Simulation summary

Crystal  Space group  System  Theory  Remark  Result  measured
monoclinic C2H4O2SSe  Pc  uniaxial strain ε = -3% along [010]  HSE06+D3  -  cell volume per atom 11.8 Å³ per atom  unstrained C2H4O2SSe (Pc): volume = 11.87 Å³/atom (173 K, diffraction)
Nb4Ag3Au5  I4mm  -  DFT (r2SCAN)  -  cell volume per atom 17.6 Å³ per atom  -
orthorhombic HfLaNO2  Pmma  P = 5 GPa  HSE06@PBE  -  computed bandgap energy 2.51 eV  HfLaNO2 (Pnma) at ambient pressure: band gap = 3.35 eV
tetragonal Al4AgNi2  I4mm  -  DFT (r2SCAN)  -  D(E) averaged from about 0.2 eV below to about 0.2 eV above E_F 0.209 states/eV per atom  -
cubic ZnCu6O8  Fm-3m  -  DFT (r2SCAN)  -  unit-cell parameter a 9.024 angstrom; density 5.195 g/cm3; ⟨d_NN⟩ 1.905 angstrom; distance from copper to the closest atom in its first coordination shell 1.883 angstrom; largest Cu–ligand distance in the first coordination shell 1.883 angstrom  -
rhombohedral HgCd3STe3  R3m  -  DFT (r2SCAN)  -  D(E) averaged from about 0.2 eV below to about 0.2 eV above E_F 0.361 states/eV per atom  -
tetragonal Al2ScGaN4  I-4m2  -  r2SCANh  -  computed bandgap energy 2.68 eV  -
LiCaBN2  I-4m2  -  DFT (PBEsol)  -  incompressibility 64 GPa  -
tetragonal TlRb2Cl5  I4mm  at the lattice parameters of Cs2TlCl5  TM  -  computed E_g^dir 2.472 eV  -
cubic Hg3CdS4  P-43m  biaxially strained by -3% in the (110) plane  DFT (r2SCAN)  -  density 6.925 g/cm3; ⟨d_NN⟩ 2.531 angstrom; distance from mercury to the closest atom in its first coordination shell 2.531 angstrom; largest Hg–ligand distance in the first coordination shell 2.572 angstrom; strain along the (110) plane normal 3.291 %  -
monoclinic MnCu2SiS3Se  Cm  P = 2.5 GPa  DFT (PBEsol)  -  largest single-site spin moment (m_max) 4.075 Bohr magnetons  -
Mg2BeCd3Te6  P3m1  -0.5% biaxial strain in the (0001) plane  r2SCANh  -  computed E_g^dir 2.128 eV  -
trigonal Mo4Al2Nb3  P-3m1  uniaxial strain ε = -4.5% along [1-100]  rev-vdW-DF2  -  D(E) averaged from about 0.2 eV below to about 0.2 eV above E_F 0.631 states/eV per atom  -
orthorhombic AlCr3B4  Pmmm  -  DFT (PBEsol)  -  density 5.516 g/cm3; ⟨d_NN⟩ 1.948 angstrom; unit-cell parameter a 2.902 angstrom; length of lattice vector b 2.919 angstrom; lattice constant c 8.040 angstrom; average distance from the Cr site to the atoms in its nearest-neighbour shell 2.194 angstrom  a = 2.96, b = 2.98, c = 8.01 Å (diffraction, on the paper's own axes)
RbK4CuBi2  R-3m  -  DFT (PBEsol)  -  electron band mass 0.13 m_0  -
InGa2AlP4  I-4  -  hybrid DFT (HSE06)  -  unit-cell parameter a 5.575 angstrom; lattice constant c 11.12 angstrom; density 3.894 g/cm3; ⟨d_NN⟩ 2.389 angstrom  -
hexagonal Pd3V  P63/mmc  under biaxial strain of +1.5% in the (0001) plane, other dimensions fixed  DFT (PBEsol)  -  D(E) averaged from about 0.2 eV below to about 0.2 eV above E_F 0.852 states/eV per atom; spin polarisation in the vicinity of the Fermi level 64.26 %; largest single-site spin moment (m_max) 0.994 Bohr magnetons; magnetocrystalline anisotropy energy E_MCA (positive favors an easy axis) -0.112 meV/atom; E_MCA/V (easy axis positive) -1.233 MJ/m³; orbital magnetic moment μ_L of the most magnetic species -0.002 Bohr magnetons  -
hexagonal SnZnTm  P63/mmc  -  DFT (PBEsol)  -  formation energy -0.56 eV/atom  -
hexagonal CuLa3SiS7  P63  -  DFT (r2SCAN)  -  cell volume per atom 22.7 Å³ per atom  -
orthorhombic AlZnHf2  Pmmm  -  hybrid DFT (HSE06)  doubtful: it includes the strain energy of another functional's geometry  formation energy -0.24 eV/atom  -
monoclinic C7H5P  Pc  -  DFT (r2SCAN)  -  hole effective mass (harmonic mean over directions) 3.241 m_0  -
ZrPt2Ni  I4/mmm  -  DFT (r2SCAN)  -  D(E) averaged from about 0.4 eV below to about 0.4 eV above E_F 0.675 states/eV per atom  -
tetragonal AgSbH6  P4/mmm  P4/mmm ordering, 67% unlike pairs  PET-OMat-S (machine-learned potential)  -  relative energy E_rel (reference: Fm-3m ordering) 38.49 meV/atom  -
rhombohedral Zn2SbNi3O8  R-3m  -  optPBE-vdW  not the ground state  net magnetic moment μ 0.36 μ_B/atom  -
Ir5Ni2Si2Ge2  P3m1  -  DFT (r2SCAN)  -  formation energy -0.25 eV/atom  -
Ba2Sr2Se3Te  Pmmm  -1% biaxial strain in the (001) plane  DFT (r2SCAN)  -  cell volume per atom 35.4 Å³ per atom  -
Pb5CdO6  -  2D sheet, at the lattice parameters of CdSn5O6  DFT (PBEsol)  -  computed bandgap energy 2.12 eV  -
orthorhombic In4AgLiSr2Si2  Amm2  -  PET-OMat-S (machine-learned potential)  -  incompressibility 42 GPa  -
triclinic C2H2BClF3N  P-1  -  HSE06+D3(BJ)  -  computed E_g^dir 6.441 eV  -
rhombohedral Sn5Mg2S5Se2  R3m  under biaxial strain of -2.4% in the (10-10) plane, other dimensions fixed  MACE-MPA-0 (machine-learned potential)  -  strain energy 12.43 meV/atom; mean biaxial stress (tension positive) -3.645 GPa  -
trigonal HgCd2Se3  P3m1  -  DFT (r2SCAN)  -  incompressibility 51 GPa  -
HfPd6Al  Cmmm  P4/mmm order  DFT-LDA  -  D(E) averaged from about 0.4 eV below to about 0.4 eV above E_F 0.459 states/eV per atom  -